Simulation summary

HSE06+D3 run on ordered Mg0.25Cd0.75S (P-43m) finished: enthalpy of formation = -1.0 eV atom⁻¹
HSE06 hybrid DFT run on Cu2HgSiSeS3 (Cm) finished: enthalpy of formation = -0.5 eV atom⁻¹
r2SCAN meta-GGA run on Ba2ScO3F (Immm) finished: enthalpy of formation = -3.5 eV atom⁻¹
DFT-LDA run on Hf2B3 (Cmcm) finished: enthalpy of formation = -1.0 eV atom⁻¹
HSE06 hybrid DFT run on Li2TiO3 (C2/c) finished: enthalpy of formation = -2.7 eV atom⁻¹ [lab value: Li2TiO3 (A): formation enthalpy -1670.7 kJ/mol, or -2.8859 eV/atom (298 K)]
r2SCAN+rVV10 run on AgCuIn2Sn2S8 (C222_1) finished: enthalpy of formation = -0.6 eV atom⁻¹
r2SCAN meta-GGA run on InGa3O6 (Cm) finished: enthalpy of formation = -1.9 eV atom⁻¹
r2SCAN meta-GGA run on Ti3Re2Cd (P4/mmm) finished: enthalpy of formation = -0.3 eV atom⁻¹
r2SCAN meta-GGA run on La3O3(PO4) (C2/m) finished: enthalpy of formation = -3.5 eV atom⁻¹
r2SCAN+rVV10 run on Y3As2Te (P-3m1) finished: enthalpy of formation = -1.8 eV atom⁻¹
r2SCAN meta-GGA run on YAgSnSb (P4/nmm) finished: enthalpy of formation = -0.6 eV atom⁻¹
HSE06 hybrid DFT run on scheelite-type CaZnF4 finished: enthalpy of formation = -3.3 eV atom⁻¹
r2SCAN+U run on CaTiMo(AsO4)3 (R3c) finished: enthalpy of formation = -2.1 eV atom⁻¹
r2SCAN meta-GGA run on Ti2N (P4/mmm) finished: enthalpy of formation = -1.3 eV atom⁻¹ [lab value: Ti2N (P42/mnm): formation enthalpy -397.4 kJ/mol (handbook value quoted as experimental)]
r2SCAN meta-GGA run on MgPt2Ga2 (P-3m1) finished: enthalpy of formation = -0.7 eV atom⁻¹
r2SCAN meta-GGA run on Mg2Pd21P6 (Fm-3m) finished: enthalpy of formation = -0.6 eV atom⁻¹